Simulation summary

formula	space group	system	method	remark	result	measured
IrCo3Si4	R3	-	GFN1-xTB (tight binding)	-	C44 67.43 GPa; isotropic Poisson ratio (VRH) 0.337	-
CdCl2-type MnCl2	-	-	HSE06	not the ground state	net magnetization 1.7 μB/atom	-
cubic Na3Bi	-	-	LDA	doubtful: it includes the strain energy of another functional's geometry	ΔHf -0.4 eV per atom	Na3Bi (P63/mmc): formation enthalpy = -191 kJ/mol
hcp Pd	P63/mmc	(10-10) surface, 7.1 Å film	PBE	doubtful: the cells may differ in a second way, such as a distortion that only some of them made, so their differences needn't come from the stated change	mean density of states in a window of roughly ±0.2 eV centred on EF 2.001 states/eV per atom	-
Ti2CSn MAX phase	-	tantalum incorporated on the titanium sublattice (Ta_{Ti}), doped with 25% tantalum	r2SCAN	-	unit-cell parameter a 3.168 Å; lattice constant c 13.83 Å; mean distance between the dopant and its 3 nearest neighbours 2.203 Å; change in average atomic volume 0.716 %	-
cubic WO3	-	-	r2SCAN	-	unit-cell parameter a 3.808 Å	a = 3.772 Å (powder)
Fe6Sn2GeSi3	P-6m2	-	PBEsol	-	V/N 14 Å³/atom	-
BiSbTe3	-	neutral tellurium-on-bismuth antisite defect (Te_{Bi}) in a sheet, 20-site supercell	r2SCAN	doubtful	electron work function 4.9 eV	-
Ga2Al2Sb3As	Cm	-	SevenNet-0+D3(BJ) (machine-learned potential)	-	V/N 27 Å³/atom	-
TaC	F-43m	-	PBE	-	unit-cell parameter a 4.834 Å	-
monoclinic HfO2(001) surface	-	thickness t = 5.2 Å	r2SCAN+D3(BJ)	-	EA 2.6 eV	HfO2 (phase not stated): electron affinity = 2.5 eV
ZrTi2N3	I4/mmm	manganese incorporated on the titanium sublattice (Mn_{Ti}), substituted fraction x = 1/10	r2SCAN	-	energy of substitution 2.5 eV	-
Al2BAs3	P3m1	Si substituting for B (site 2 of 2), 1 in 6	r2SCAN	doubtful	cell spin magnetic moment 0.375 μB; maximum local spin moment 0.057 μB	-
ZrSSe	-	2D sheet	HSE06	doubtful	valence band maximum below the vacuum level 6.2 eV	-
ScIn3Te4	-	thin (100)-oriented layer, around 8 angstroms thick, outermost tellurium swapped out for sulfur	PBE	-	valence band maximum below the vacuum level 5.6 eV	-
Cu4ZrPd3	Im-3m	-	EAM (force field)	-	bulk modulus K 130 GPa	-
Hf2ZrTi2S10	C2	-	PBE+D3(BJ)	doubtful: the gap is so narrow that the bands may be inverted	directionally averaged hole effective mass (harmonic mean) 0.508 m_e	-
GaSbP6	R3m	(11-20) surface, 14.5 Å film	r2SCAN	-	electron work function 5.0 eV	-
SrTaNO2	C2/m	neutral tantalum vacancy defect (Vac_{Ta}) (site 2 of 3), 40-site supercell	HSE06	doubtful	computed largest energy gap near the Fermi level 0.484 eV; cell spin magnetic moment 5 μB	undoped SrTaNO2 (perovskite, I4/mcm): band gap = 2.2 eV
Be2CdZnTe3Se(010) surface	Cm	thickness t = 4.1 Å	PBEsol	-	E_surf 0.3 J m⁻²	-
Co2P(001) surface	Pnma	thickness t = 9.8 Å	PET-OMat-S (machine-learned potential)	-	E_surf 1.8 J m⁻²	-
CuAlTe2	I-42d	(110) surface, 4.2 Å film	HSE06	-	valence band maximum below the vacuum level 6.0 eV	-
Nb2C(10-10) surface	P-3m1	thickness t = 5.4 Å	PBEsol	-	electron work function 3.4 eV	-
Ti3VO8	C2/m	-	AM05	-	maximum local spin moment 0.817 μB	-